Li2ClBr (P-4m2) by vdW-DF3-opt2 -> volume 22.4 Å³ per atom
CsZnAs (P-6m2) by PET-OMat-S+D3(BJ) (machine-learned potential) -> volume 30.5 Å³ per atom
Ga3P2As (P63mc) by PET-MAD-S 1.6+D3(BJ) (machine-learned potential) -> volume 20.7 Å³ per atom
HfZrTi2Ge2Si6 (C2) by GGA-PBEsol -> volume 15.3 Å³ per atom
wolframite-type ScNbO4 (P2/c) by r²SCAN -> volume 11.7 Å³ per atom
Zr2Zn3Ge (Pmm2) by r²SCAN -> volume 17.0 Å³ per atom
CdHgS2 (P3m1), -1.2% equibiaxial strain in (0001) by PET-OMat-S (machine-learned potential) -> volume 26.2 Å³ per atom
Ge11C (P3m1) by optPBE-vdW -> volume 22.1 Å³ per atom
LaAgMo2O8 (I-4), -1.5% equibiaxial strain in (001) by GGA-PBEsol -> volume 13.4 Å³ per atom
zinc-blende BP (F-43m), -2% uniaxial strain along [110] by PET-MAD-S 1.6 (machine-learned potential) -> volume 11.5 Å³ per atom [experimental value: unstrained BP (F-43m): volume = 11.68 Å³/atom (diffraction)]
SrPbCu2As2 (P-3m1) by r²SCAN -> volume 21.9 Å³ per atom
Hf4InPC2 (P-6m2) by AM05 -> volume 16.0 Å³ per atom
K2BeGeTe4 (I-4) by r²SCAN -> volume 33.9 Å³ per atom
LaYO2F2 (P4mm) by LDA -> volume 14.1 Å³ per atom
Mg3O2Se (Cc) by r²SCAN -> volume 15.4 Å³ per atom
Al4AsSb3 (Pmm2) by PET-MAD-S 1.6 (machine-learned potential) -> volume 27.8 Å³ per atom